crystal  space group  case  method  result  measured
Na1 Sb1 Te2  R-3m  -  DFT-PBEsol  calculated band gap Eg 0.67 eV  Na1 Sb1 Te2 (alloy, Fm-3m): band gap = 0.47 eV
MgB2C2  Cmce  -  DFT (r2SCAN)  effective mass of electrons 0.57 m_0  -
Cr2SeSCl2  Pmm2  -  r2SCAN+rVV10, averaged at 300 K  avg. mh* 0.61 m_0  -
Ba3 Bi2 I1 Pt2  P63/mmc  -  r2SCAN+rVV10  volume per atom 34.3 Å³/atom  -
Pa3Co3Sb4  I-43d  element: Sb  r2SCAN, harmonic  lowest Γ-point optical phonon frequency (r2SCAN, negative if imaginary) 74 cm⁻¹; r2SCAN frequency of the highest-lying Γ phonon before the LO-TO correction 235 cm⁻¹; lowest cell-doubling phonon frequency (r2SCAN, negative if imaginary) 52 cm⁻¹; softest unstable phonon frequency calculated with the r2SCAN functional (negative, or 0 if there is none) 0 cm⁻¹; phonon cutoff frequency from r2SCAN 238 cm⁻¹; first moment of the normalized r2SCAN phonon density of states 140 cm⁻¹  -
O4 Pb1 Si1  I41/amd  -  hybrid DFT (HSE06)  calculated smallest direct band-gap energy Eg,dir 1.93 eV; calculated Eg^SOC 1.96 eV  -
Ga1 Mg1  Cmcm  element: H  DFT (r2SCAN)  mean binding energy of hydrogen atoms occupying interstitial voids -0.03 eV/atom; ΔV/V0 on H insertion 26.5 %; number of H atoms inserted per formula unit 2; energy of the H-filled structure relative to competing phases 130 meV/atom  -
Al2 Zn1 Zr1  P4/mmm  -  DFT (r2SCAN)  r2SCAN square-wire resistivity ρ (w = 8 nm, T = 300 K) 24.3 μΩ-cm  -
Cu2 Sn2 Sr1  C2/m  -  r2SCAN, from the optical spectrum  Drude plasma energy ħω_p 4.94 eV  -
Bi2 I1 O4 Y1  P4/mmm  -  DFT (r2SCAN)  density ρ 7.83 g/cc; ΔE vs. competing phases -58 meV/atom; cohesive energy Ec 4.76 eV/atom  -
ScCo2Si2  I4/mmm  element: Sc  r2SCAN+rVV10, harmonic  1D u_rms(Sc) at 298 K (r2SCAN) 0.074 Å  -
MgIn3  Pm-3m  -  DFT (r2SCAN)  volume per atom 24.3 Å³/atom  -
Mg2 Pt1 Sb1  F-43m  -  r2SCAN, for the best-conducting or the mean polarisation  lowest plasmon energy ħω_p (highest-conductivity or averaged polarization) 15.56 eV  -
Ge1 Sc1 Te3  R-3  -  optB86b-vdW  ΔHf -0.65 eV/atom  -
Ag1 S2  Pa-3  -  PBEsol with the coupling to phonons  γ 5.07 mJ/(mol K²)  -
Co1 P1 Ta1  Pnma  -  DFT (r2SCAN)  net magnetization 0.24 Bohr magnetons per atom  -